## GeSi2N4 (Pm, monoclinic)
PBE0@PBE results
theoretical min. direct gap: 5.897 eV

## Ag2CuSn (Pmn21), -0.5% biaxial strain in the (001) plane
r2SCAN results
maximum first-shell bond length around silver: 3.006 Å
out-of-plane strain normal to (001): 0.660 %

## TaVNb2O10 (Cm, monoclinic), under 2.5 GPa
rSCAN results
remark: doubtful: the cells may differ in a second way, such as a distortion that only some of them made, so their differences needn't come from the stated change
electron band mass: 0.70 m_e

## M'-yttrium tantalate
PBE results
average volume per atom: 12.6 Å3/atom
observed: volume 12.21 Å³/atom (diffraction)

## Ba3HfZr2O9 (Cmmm, orthorhombic)
PBEsol results
average volume per atom: 14.5 Å3/atom

## In2NAs (P-4m2, tetragonal)
SevenNet-l3i5 (machine-learned potential) results
modulus of rigidity (Hill average): 20.55 GPa
modulus of elasticity (Hill average): 56.45 GPa
second-order elastic constant C11: 102.3 GPa
second-order elastic constant C12: 53.57 GPa
second-order elastic constant C13: 65.30 GPa
second-order elastic constant C33: 97.81 GPa

## yttrium orthoaluminate (YAlO3) (R-3c, rhombohedral), +1.5% isotropic strain within the (0001) plane
LDA results
strain energy: 7.050 meV atom⁻¹
half-trace of the in-plane stress tensor (compression negative): 7.503 GPa

## GeSi11 (C2, monoclinic), shear strain of +0.75% between the [100] and [010] directions
PET-OMAD-S (machine-learned potential) results
strain energy: 0.241 meV atom⁻¹
shear stress: 0.486 GPa